Calculated properties

Within mBJ, Ba4Zr3O10 in I4/mmm is found to have a computed smallest direct gap of 4.320 eV.

Within EAM (force field), Co7Ni5 in Pmm2 (+1% uniaxial strain along [001]) is found to have an energy relative to the unstrained cell of 0.408 meV/atom and a uniaxial stress, positive in tension of 1.033 GPa.

RbCd4Bi3 in P4/mmm was studied in TPSS, where its reflectance at 589 nm equals 52.85 %, its refractive index at 589 nm equals 3.815, its extinction coefficient at 589 nm equals 3.030, its refractive index at 193 nm equals 0.528 and its extinction coefficient at 193 nm equals 1.639.

MgLa3N in Pmmm ((010) plane strained biaxially by -3%, remaining dimensions unchanged) was studied in HSE06, where its density of states within about 0.2 eV of the Fermi level equals 0.818 states/eV per atom, its energy relative to the unstrained cell equals 14.32 meV/atom and its mean in-plane stress, positive in tension equals -2.802 GPa.

Within HSE06, Sn3Ge2SiN8 in R3m (under uniaxial strain of +1% in the [1-100] direction) is found to have a mean electron effective mass of 0.24 electron masses.

Within PBEsol, CaAlBSnO6 in R3 is found to have a computed band gap of 3.02 eV.

Ta3MoC4 in R-3m was studied in PET-MAD-S 1.6 (machine-learned potential), where its lowest optical phonon at the zone centre (negative if imaginary) equals 69.89 cm⁻¹.

Within r2SCAN, LaAuGa6 in P4/mmm ((001) biaxial strain, ε = +3%) is found to have a strain normal to the (001) plane of -2.215 %.

RuPt4NiSi4 in Amm2 (under uniaxial strain of -0.5% in the [100] direction) was studied in PET-OMat-S (machine-learned potential), where its energy relative to the unstrained cell equals 0.224 meV/atom and its uniaxial stress, positive in tension equals -1.014 GPa.

Within r2SCAN+D3(BJ), sodium hydrogen selenide in Ama2 (remark: doubtful: it relaxed to a cell whose proportions differ from the given one's by over 8%) is found to have a formation energy of -0.71 eV per atom. Experiment gives NaHSe (phase not stated) a formation enthalpy of -27.8 kcal/mol (298 K).

Within MACE-MPA-0 (machine-learned potential), SrAg3Ga in I4mm (remark: doubtful: it relaxed to a cell whose proportions differ from the given one's by over 8%) is found to have a bulk modulus of 45 GPa.

HfRhPb in Pnma was studied in HSE06, where its density of states within about 0.4 eV of the Fermi level equals 0.446 states/eV per atom.

Within SOGGA, L10 CoPt in P4/mmm (+2.25% shear strain between [100] and [001]) is found to have a net magnetic moment of 1.08 μB per atom. Experimentally, unstrained CoPt (P4/mmm) has a net moment of 1.2 μB/atom.

Within rev-vdW-DF2, HfSnSSe3 in Cm is found to have a formation energy of -0.85 eV per atom.

Within PET-OMat-S (machine-learned potential), Li2InGaSSe3 in P1 is found to have a formation energy of -0.92 eV per atom.

Within MACE-MPA-0 (machine-learned potential), Ni2GaS4 in Fd-3m is found to have a formation energy of -0.39 eV per atom.